DFT results

formula	space group	case	theory	remark	result	observed
ScTaO4	No. 109	-	PET-OMat-S (machine-learned potential)	-	lowest optical phonon at the zone centre (negative if imaginary) 89.84 cm⁻¹	-
Cd2Mn3O8	No. 12	-3% biaxial strain in the (010) plane	PBEsol+U	-	net moment 0.69 μB/atom	-
MgO	Fm-3m	-	HSE06@PBE	-	calculated smallest direct gap 6.517 eV	band gap 7.8 eV (magnesia)
ordered In0.125Ga0.75Al0.125N	No. 111	+2.4% biaxial strain in the (001) plane	revPBE	-	calculated smallest direct gap 1.363 eV	-
MnCuAlSn	No. 99	+2.4% biaxial strain in the (001) plane	PBEsol	-	strain normal to the (001) plane -4.280 %	-
Sc2AlInN4	Pmm2	-	PBEsol	-	volume 10.9 Å³/atom	-
BeS2	No. 66	+1.5% biaxial strain in the (001) plane	PBEsol	-	lattice constant a 5.469 Å; lattice constant b 7.598 Å; lattice constant c 6.072 Å; density 1.925 g/cm³; mean distance to the nearest neighbour 2.092 Å; shortest distance from S to its first shell of neighbours 2.092 Å	-
ScSbSeTe2	No. 160	-	LDA (VWN)	doubtful	density of states within about 0.2 eV of the Fermi level 0.022 states/eV per atom	-
RbPb2I5	No. 140	at 2 GPa	PBEsol+D3	-	volume 34.4 Å³/atom	-
SnCdTe2	R-3m	-	MACE-MPA-0 (machine-learned potential)	-	energy of formation -0.33 eV/atom	-
PdNi2	No. 194	-	TPSS	-	net moment 0.60 μB/atom	-
CsPbCl3	No. 62	-	PBEsol	-	calculated band gap 3.17 eV	-
half-Heusler IrMnSb	F-43m	-1.2% uniaxial strain along [001]	revPBE	-	net moment 1.02 μB/atom	unstrained IrMnSb (C1_b half-Heusler, F-43m): saturation moment per atom 1.27 μB
zinc-blende InSb	F-43m	-	PBEsol	-	volume 34.7 Å³/atom	volume 34.12 Å³/atom (diffraction)
SnSi2Ge3	Imm2	-	SevenNet-0 (machine-learned potential)	-	shear modulus (Hill average) 18.78 GPa; Young's modulus (Hill average) 50.69 GPa; Poisson's ratio (Hill average) 0.350; Vickers hardness (empirical estimate) 2.836 GPa; longitudinal speed of sound in a polycrystal 4.242 km/s; transverse speed of sound in a polycrystal 2.039 km/s	-
InTiAs2	No. 156	-	RPBE	-	net moment 0.24 μB/atom	-
MnTlNiO4	No. 74	-	PBE+U	-	energy of formation -1.46 eV/atom	-
CoZrP2	No. 129	-	PBE	without LO-TO splitting	top optical phonon 381 cm-1	-
wurtzite AlN	No. 186	+1.12% shear strain between [1-100] and [0001]	HSE06@PBE	-	calculated smallest direct gap 5.531 eV	unstrained AlN (wurtzite, P63mc): band gap 6.2 eV (300 K, direct)
Fe3Co3Si2	No. 160	-1.5% biaxial strain in the (0001) plane	PBEsol	-	lattice constant a 3.874 Å; lattice constant c 19.48 Å; density 7.880 g/cm³; mean distance to the nearest neighbour 2.372 Å; shortest distance from Si to its first shell of neighbours 2.366 Å; longest distance from Si to its first shell of neighbours 2.452 Å	-
ordered PbZr0.5Ti0.5O3	No. 225	at 2.5 GPa	PBE	doubtful: it includes the strain energy of another functional's geometry	enthalpy relative to the P4/mmm structure -19.43 meV/atom	-
ZrTiCN	No. 123	-	r2SCAN	-	bulk modulus 260 GPa	-
TaW	No. 65	-	PBE	-	density of states within about 0.2 eV of the Fermi level 0.766 states/eV per atom; mean Fermi velocity 6.241 10⁵ m/s; shear modulus (Hill average) 75.91 GPa; Young's modulus (Hill average) 206.5 GPa; Poisson's ratio (Hill average) 0.360; longitudinal speed of sound in a polycrystal 4.425 km/s	-
InLiO	No. 123	+3% biaxial strain in the (110) plane	rSCAN	-	volume 13.6 Å³/atom	-
WP	No. 187	-3% biaxial strain in the (0001) plane	PBEsol	-	strain normal to the (0001) plane 2.220 %	-
RuCoNiSi6	No. 107	-	PBEsol	doubtful: it includes the strain energy of another functional's geometry	energy of formation -0.46 eV/atom	-
La2ScAlO6	I4/m	+1.5% biaxial strain in the (100) plane, other dimensions held	PBEsol	-	mean electron mass 0.69 m_e	-
ordered Sr0.5Ca1.5HgSn	No. 115	+3% uniaxial strain along [001], other dimensions held	PBE	doubtful: the gap is so narrow that the bands may be crossed or inverted	calculated band gap 0.14 eV	-
BaPbTiSnO6	No. 44	-	SevenNet-l3i5 (machine-learned potential)	-	volume 15.4 Å³/atom	-
GaAl5Sb6	No. 156	-	PBEsol	-	calculated smallest direct gap 0.632 eV	-
diamond (C)	-	-	GW (G0W0@PBE)	-	calculated band gap 5.47 eV	band gap 5.4 eV (diamond, 298 K)
SrPd2As2	No. 139	at 8 GPa	PBE	-	lowest optical phonon at the zone centre (negative if imaginary) 54.86 cm⁻¹	-